Ru2CuAl3 (space group P4/mmm, tetragonal) was studied in DFT (r2SCAN), where its volume equals 13.2 Å³ per atom.

Within rMS-RPBEl, Li2MgZnN2 (space group R3m, rhombohedral) (sheared by +3% between the [11-20] and [1-100] axes) is found to have an energy relative to the unstrained cell of 2.421 meV/atom and a shear stress of 2.483 GPa.

Within hybrid DFT (HSE06), Cd5HgSSe5 (space group R3, rhombohedral) is found to have a computed smallest direct gap of 1.315 eV.

Zr3N4 (space group Fd-3m, cubic) was studied in hybrid DFT (HSE06), where its highest zone-centre vibration of the computed cell equals 799.9 cm⁻¹.

Within SevenNet-l3i5 (machine-learned potential), SbTlF6 (space group R-3, rhombohedral) is found to have a lowest optical phonon at the zone centre (negative if imaginary) of 39.51 cm⁻¹.

Within DFT (r2SCAN), Zr2CrN (space group R-3m, rhombohedral) is found to have a density of states within about 0.2 eV of the Fermi level of 0.587 states/eV per atom, a mean Fermi velocity of 3.578 10⁵ m/s, a spin polarisation near the Fermi level of 15.99 % and a largest spin moment on one atom of 4.013 μB.

Mn5Al (space group P4/mmm, tetragonal) was studied in DFT (LDA) (remark: doubtful), where its density of states within about 0.2 eV of the Fermi level equals 1.364 states/eV per atom, its spin polarisation near the Fermi level equals 87.65 % and its largest spin moment on one atom equals 2.437 μB.

Within PET-MAD-S 1.6+D3(BJ) (machine-learned potential), monoclinic As2Te3 ((001) biaxial strain, ε = +2%) (remark: without LO-TO splitting) is found to have a top optical phonon of 197 cm⁻¹. In experiments on unstrained As2Te3 (alpha, monoclinic, C2/m), the highest zone-centre phonon is 200 cm⁻¹ (powder, 300 K, Raman spectroscopy).

Hf3Se2 (space group I4/mmm, tetragonal) (uniaxially strained by +1.5% along [110]) was studied in r2SCAN+D3(BJ), where its lattice constant a equals 3.562 Å, its lattice constant c equals 16.69 Å, its density equals 10.88 g/cm³, its mean distance to the nearest neighbour equals 2.730 Å, its shortest distance from Se to its first shell of neighbours equals 2.704 Å and its longest distance from Se to its first shell of neighbours equals 2.833 Å.

Within v2-sregTM, Ba2CdS3 (space group Immm, orthorhombic) (remark: doubtful) is found to have a hole mass (harmonic mean over directions) of 0.823 m_e.

Cd2MnI6 (space group P-31m, trigonal) was studied in r2SCAN+SOC, where its largest spin moment on one atom equals 4.478 μB and its largest orbital moment on one atom, in size equals 0.015 μB.

Y6SnGeC2 (space group Fm-3m, cubic) was studied in MACE-MPA-0 (machine-learned potential) (remark: without LO-TO splitting), where its top optical phonon equals 466 cm⁻¹.

Within CHGNet 0.3.0 (machine-learned potential), AlBNP (space group Pmm2, orthorhombic) (remark: doubtful: it relaxed to a cell whose proportions differ from the given one's by over 8%) is found to have a volume of 11.9 Å³ per atom.

Within r2SCAN+SOC, Co2HfSi2 (space group I4/mmm, tetragonal) ((100) biaxial strain, ε = -3%) is found to have a density of states within about 0.2 eV of the Fermi level of 0.467 states/eV per atom, an energy relative to the unstrained cell of 30.36 meV/atom and a mean in-plane stress, positive in tension of -12.91 GPa.

Within r2SCAN+D3(BJ), BaN2 (space group I4/mmm, tetragonal) is found to have a resistivity times mean free path, ρλ (in the basal plane) of 15.00 10⁻¹⁶ Ω m² and a resistivity times mean free path, ρλ (along c) of 7.208 10⁻¹⁶ Ω m².

Within optB88-vdW, Sr2CuO3 (space group Immm, orthorhombic) ((010) biaxial strain, ε = +1%) is found to have a computed band gap of 0.00 eV. In experiments on unstrained Sr2CuO3 (Immm), the optical gap is 1.5 eV (roughly, the absorption edge, at an unstated temperature).

Within MACE-MPA-0 (machine-learned potential), ordered Sr0.75Ca0.25O (space group P-43m, cubic) is found to have a volume of 21.6 Å³ per atom.

Within DFT-PBEsol, Y2Ga2AlBAs6 (space group C2) (remark: doubtful) is found to have a mean electronic relative permittivity of 13.43 and a long-wavelength refractive index (mean over directions) of 3.665.

Within SCAN, Sr2AuCuAs2 (space group P-6m2, hexagonal) is found to have an energy of formation of -1.01 eV per atom.

Within DFT (r2SCAN), CsInO2 (space group R3m, rhombohedral) is found to have a lowest optical phonon at the zone centre (negative if imaginary) of 58.07 cm⁻¹ and a lattice thermal conductivity across the c axis at 300 K of 8.100 W/(m K).

Ag2Pd2Al3 (space group Imm2, orthorhombic) was studied in DFT (r2SCAN), where its energy of formation equals -0.42 eV per atom.

NaHF2 (space group Pnnm, orthorhombic) was studied in r2SCAN+D3(BJ)-ATM, where its energy of formation equals -2.41 eV per atom. In the lab, NaHF2 (R-3m) shows a formation enthalpy of -906 kJ/mol (298 K).

Sb2O3 (space group P-1, triclinic) was studied in HSE06+D3(BJ), where its computed band gap equals 4.12 eV. Experiment gives Sb2O3 (phase not stated) a band gap of 4.2 eV.

YCuSe2 (space group C2/m) was studied in DFT (r2SCAN), where its energy of formation equals -1.44 eV per atom.